With SevenNet-l3i5 (machine-learned potential), we obtain for RuHfCa2O6 [C2/m] a lowest Γ-point phonon frequency excluding acoustic modes (imaginary reported as negative) of 100.5 cm⁻¹. Calculations on Sn2NiAg5 [Pm] (+3.6% biaxial strain in the (100) plane) with DFT (PBEsol) yield a calculated energy gap of 0.00 eV. With DFT (PBE), we obtain for β-cobalt monoaluminide (+2.25% uniaxial strain along [001]) a density of states N(E) averaged over approximately E_F ± 0.2 eV of 0.423 states/eV per atom. With HSE06@PBE, we obtain for Sr2SnS4 [Ama2] (+1.2% biaxial strain in the (010) plane) a calculated minimum vertical band gap of 3.476 eV. With DFT (PBE), we obtain for Co6MoNb [P-6m2] (-2.25% uniaxial strain along [0001], other dimensions held) (remark: doubtful) a density of states N(E) averaged over approximately E_F ± 0.2 eV of 0.980 states/eV per atom and a highest spin moment of any atom of 0.148 Bohr magnetons. Calculations on Fe2Ge3 [P-4c2] with r2SCAN meta-GGA yield a ρ of 8.187 g/cm³, a mean NN distance of 2.305 Å, an a-axis length of 5.485 Å, a c of 8.887 Å and an average Fe-site bond length (first coordination sphere) of 2.409 Å. Measurements on it find a = 5.585, c = 8.94 Å. With MACE-MPA-0 (machine-learned potential), we obtain for NiCo3Si8 [Pmmm] an E_form of -0.47 eV/atom. With DFT (PBE), we obtain for WHfTe8 [P422] (-1.5% biaxial strain in the (001) plane) a volume of 29.8 Å³/atom.